Calculated properties

## Zr4AlAs (P4/mcc), (101) surface, 4.2 Å film
HISS results
computed E$_g$: 0.00 eV

## hexagonal tantalum aluminum boride Ta$_3$AlB$_8$ (P6/mmm), neutral Ta on the Al site, periodic cell with 48 atoms
r2SCAN results
average nearest-neighbor outward relaxation at the defect site: 0.023 Å
max. displacement of host atoms: 0.035 Å

## tetragonal Ag1 B1 Hg2 Se4 (I$\bar{4}$), Au at the Ag position, substituted fraction x = 1/4
PBEsol results
substitution energy: 0.45 eV

## (100)-oriented tetragonal zirconium cobalt silicide ZrCoSi surface (P4/nmm), 16.7 Å thin film
PBEsol results
near-Fermi-level density of states (DOS, window half-width ≈ 0.2 eV): 0.761 states/eV per atom

## triclinic Hg1 O3 Te1 (P$\bar{1}$), Ga at the Hg position (5-fold site), substituted fraction x = 1/8
r2SCAN results
total magnetization of the cell: 1 Bohr magnetons
max. atomic spin moment m$_s$: 0.142 Bohr magnetons

## (11$\bar{2}$0)-oriented trigonal Ge1 Mg1 Sb2 surface (P3m1), 8.9 Å thin film
r2SCAN results
computed E$_g$: 0.17 eV

## cubic nickel aluminum oxide NiAl$_2$O$_4$ (Fd$\bar{3}$m)
HSE06 results
max. atomic spin moment m$_s$: 1.751 Bohr magnetons

## trigonal B1 La1 O5 Si1 (P3$_1$), neutral Cu in an interstitial position, periodic cell with 24 atoms
r2SCAN results
remark: doubtful: the result may have an error that comes from the set-up or the analysis
max. atomic spin moment m$_s$: 0.089 Bohr magnetons

## monoclinic ordered In$_{0.5}$Ga$_{0.5}$P$_{0.5}$As$_{0.5}$ (P2)
PBEsol results
computed largest gap near E$_F$: 0.336 eV
computed energy gap between occupied and unoccupied states: 0.336 eV

## cubic perovskite BaNbO$_3$, Ti at the Nb position, 12.5% Ti substitution
r2SCAN+SOC results
near-Fermi-level density of states (DOS, window half-width ≈ 0.4 eV): 0.270 states/eV per atom

## 3R-AgInO$_2$
HSE06 results
computed largest gap near E$_F$: 1.638 eV
computed energy gap between occupied and unoccupied states: 1.638 eV
experiment: band gap 2.05 eV (3-layer polytype, powder, diffuse reflectance)

## orthorhombic C2 Hf2 N3 Ti3 (Imm2), neutral vacant C site (next to 2 Hf and 4 Ti), periodic cell with 50 atoms
PBEsol results
near-Fermi-level density of states (DOS, window half-width ≈ 0.4 eV): 0.339 states/eV per atom

## trigonal Al5 As2 Ga1 P4 (P3m1), In at the Ga position, substituted fraction x = 1/4
HSE06 results
computed largest gap near E$_F$: 1.691 eV
computed energy gap between occupied and unoccupied states: 1.691 eV

## Ga3Al2P4Sb (Cm), (010) surface, 7.9 Å film
HSE06 results
ionisation energy: 5.74 eV

## InAl3AsSb3 (Cm)
optPBE-vdW results
computed E$_g$: 0.39 eV

## barium vanadium sulfide BaVS$_3$, (110)-oriented film, around 11 Å in thickness
PBEsol results
cell parameter a: 5.494 Å
b-axis length: 6.620 Å
mean NN distance: 2.424 Å
geometric thickness (center to center of the outermost atoms): 9.640 Å

## (11$\bar{2}$0)-oriented hexagonal Pt-Pd compound PtPd surface (P$\bar{6}$m2), 6.8 Å thin film
HLE17 results
remark: doubtful
near-Fermi-level density of states (DOS, window half-width ≈ 0.2 eV): 1.801 states/eV per atom

## (10$\bar{1}$0)-oriented hexagonal scandium niobium boride ScNb$_2$B$_6$ surface (P6/mmm), 9.3 Å thin film
HSE06 results
work function φ: 4.98 eV

## tetragonal Sc-Ir-Cu compound Sc$_2$IrCu (P4/mmm), neutral Ir on the Cu site, 32-atom supercell, referenced to the pure elements
PET-OMat-S (machine-learned potential) results
formation enthalpy: -1.50 eV

## (100)-oriented orthorhombic Mo-Pt compound MoPt$_2$ surface (Immm), 9.6 Å thin film
HSEsol+SOC results
near-Fermi-level density of states (DOS, window half-width ≈ 0.2 eV): 0.411 states/eV per atom

## Zr2RuGe2 (P4/mbm)
r2SCAN+rVV10+SOC results
near-Fermi-level density of states (DOS, window half-width ≈ 0.4 eV): 0.390 states/eV per atom

## LaNi2SnP (P4/nmm), (100) surface, 10.6 Å film
r2SCAN results
mean NN distance: 2.493 Å
extent of the slab's atomic coordinates along the surface normal: 8.993 Å
smallest interatomic separation: 2.180 Å

## (110)-oriented tetragonal ordered Ba$_{0.5}$Sr$_{0.5}$Te surface (P4/mmm), 6.8 Å thin film
rev-vdW-DF2 results
ionisation energy: 4.58 eV

## trigonal Ag-Al compound Ag$_3$Al$_5$ (P3m1)
r2SCAN+SOC results
near-Fermi-level density of states (DOS, window half-width ≈ 0.4 eV): 0.337 states/eV per atom

## monoclinic lanthanum platinum phosphide La$_2$Pt$_8$P (Cm), neutral La on the Pt site (site 2 of 5), periodic cell with 33 atoms
PBEsol results
near-Fermi-level density of states (DOS, window half-width ≈ 0.4 eV): 0.505 states/eV per atom

## tetragonal As1 Ba6 Br4 Cl2 Sb1 (I4/mmm)
HSE06 results
computed E$_g$: 1.57 eV

## Ti4AlN3 (P63/mmc), C substituting for N (site 1 of 2), 4.17% C
vdW-DF3-opt2 results
computed energy gap between occupied and unoccupied states: 0.000 eV

## orthorhombic ordered Hf$_{2.5}$Zr$_{0.5}$ZnO (Amm2)
AM05 results
remark: doubtful: it includes the strain energy of another functional's geometry
alloy formation enthalpy from the Cmcm parent compounds Zr$_3$ZnO and Hf$_3$ZnO: 0.327 meV per atom

## orthorhombic Al2 Ba1 S2 Se2 (Cccm)
WC results
remark: doubtful: it includes the strain energy of another functional's geometry
E$_{form}$: -1.40 eV/atom

## (11$\bar{2}$0)-oriented rhombohedral ordered Cd$_{0.8}$Zn$_{0.2}$S$_{0.8}$Se$_{0.2}$ surface (R3m), 6.1 Å thin film
r2SCAN results
computed E$_g$: 2.17 eV

## 2H-MoTe$_2$ (P6$_3$/mmc), La at the Mo position, substituted fraction x = 1/8
rVV10 results
remark: doubtful
substitution energy: 0.06 eV

## monoclinic Sc-Ag-Ga compound Sc$_2$AgGa$_2$ (C2/m)
rMS-RPBEl results
near-Fermi-level density of states (DOS, window half-width ≈ 0.2 eV): 0.556 states/eV per atom